Calculated properties

HfTa2W3 (P-3m1) was studied in PBEsol, where its volume per atom equals 17 Å^3/atom.

sodium yttrium bismuth oxide (Na₂YBiO₄) (P2/m, No. 10) (under an applied pressure of 2.5 GPa) was studied in PBEsol, where its volume per atom equals 14 Å^3/atom.

KAg₂PSe₄ (I-42m, No. 121) was studied in PBEsol+D3(BJ), where its volume per atom equals 24 Å^3/atom.

MgBeGe₂As₄ (I-4, No. 82) was studied in PET-OMAD-S (machine-learned potential), where its volume per atom equals 22 Å^3/atom.

Within rSCAN, B₄PAsSb₂ (Pmm2, No. 25) (under an applied pressure of 6 GPa) is found to have a volume per atom of 15 Å^3/atom.

Nb2Ru (P4/mmm) was studied in r2SCAN, where its volume per atom equals 17 Å^3/atom.

Within r2SCAN+D4, the Ga-Au-Bi compound GaAuBi₂ (R3m, No. 160) (under an applied pressure of 6 GPa) is found to have a volume per atom of 28 Å^3/atom.

Within r2SCAN-L, K₂SCl₄IBr (I4, No. 79) is found to have a volume per atom of 29 Å^3/atom.

the Ta-Nb-W compound Ta₄NbW (C2/m, No. 12) ((010) in-plane biaxial strain of +1.6%) was studied in MS0, where its volume per atom equals 17 Å^3/atom.

wolframite-type zinc molybdenum oxide (-1.5% axial strain in the [001] direction) was studied in r2SCAN+D3(BJ)-ATM, where its volume per atom equals 11 Å^3/atom. In experiments on unstrained ZnMoO4 (P-1), the volume is 14.27 Å³/atom (diffraction).

Cs3F2Br (P-3m1) (-4.5% biaxial strain in the (10-10) plane) was studied in PBEsol+D3, where its volume per atom equals 30 Å^3/atom.

Within r2SCAN, molybdenum nickel arsenide (MoNiAs) (P-62m, No. 189) is found to have a volume per atom of 13 Å^3/atom.

Cu2Bi2O2SSe (P4mm) (-1.2% uniaxial strain along [001]) was studied in r2SCAN+D3(BJ), where its volume per atom equals 16 Å^3/atom.

Within rVV10, W₃TeSe₈ (R-3m, No. 166) is found to have a volume per atom of 24 Å^3/atom.

Within MEAM (force field), hexagonal close-packed iridium ((11-20) in-plane biaxial strain of +3.6%) is found to have a volume per atom of 15 Å^3/atom. In the lab, unstrained Ir (Fm-3m) shows a volume of 14.15 Å³/atom (diffraction).

magnesium silver fluoride (MgAgF₄) (I4/mcm, No. 140) was studied in r2SCAN+SOC, where its volume per atom equals 12 Å^3/atom.

Within SG4, the Ca-Au-Ga compound Ca₂AuGa₃ (Cm, No. 8) is found to have a volume per atom of 21 Å^3/atom.

Mg₃Cd₃S₄Se₂ (P4mm, No. 99) was studied in PBEsol, where its volume per atom equals 20 Å^3/atom.

the Ba-Ca-Al-Au compound BaCaAlAu₂ (I-4m2, No. 119) was studied in PET-OMAD-S (machine-learned potential), where its volume per atom equals 26 Å^3/atom.

VCoSi (F-43m) was studied in PBEsol, where its volume per atom equals 13 Å^3/atom. In experiments on VCoSi (Pnma), the volume is 12.23 Å³/atom (293 K, diffraction).

SrSnSO₆ (P312, No. 149) was studied in HSE06, where its volume per atom equals 13 Å^3/atom.

Within PBEsol, Rb2PdS2 (Immm) is found to have a volume per atom of 26 Å^3/atom.

Within PET-MAD-S 1.6 (machine-learned potential), calcium indium germanide (Ca₃In₂Ge) (Cmmm, No. 65) is found to have a volume per atom of 27 Å^3/atom.

Within r2SCAN, cesium potassium gold phosphide (CsKAuP) (Ama2, No. 40) is found to have a volume per atom of 32 Å^3/atom.

η-AuSn₄ (Ccce, No. 68) ((010) in-plane biaxial strain of -0.8%) was studied in AM05, where its volume per atom equals 25 Å^3/atom. As measured, unstrained AuSn4 (Aea2) has a volume of 24.84 Å³/atom (diffraction).

Within r2SCAN, cesium potassium hydride (CsK₄H₅) (C2/m, No. 12) is found to have a volume per atom of 25 Å^3/atom.

the Ti-Co-Ga compound Ti₃Co₂Ga (P4/mmm, No. 123) was studied in vdW-DF-cx, where its volume per atom equals 14 Å^3/atom.

Within HSE06, Rh2Ga2Sn (P-3m1) is found to have a volume per atom of 17 Å^3/atom.

LaLuNiCu (Amm2) was studied in PET-OMat-S (machine-learned potential), where its volume per atom equals 22 Å^3/atom.

the Ba-Rh-Ni-Ga compound BaRhNiGa₂ (I-4m2, No. 119) was studied in rSCAN, where its volume per atom equals 21 Å^3/atom.

gurimite (barium orthovanadate) (under an applied pressure of 12 GPa) was studied in vdW-DF3-opt1, where its volume per atom equals 14 Å^3/atom. In experiments on Ba3V2O8 (R-3m) at ambient pressure, the volume is 15.79 Å³/atom (diffraction).

GeSi3 (P-4m2) (-1.5% biaxial strain in the (001) plane) was studied in Tersoff (force field), where its volume per atom equals 20 Å^3/atom.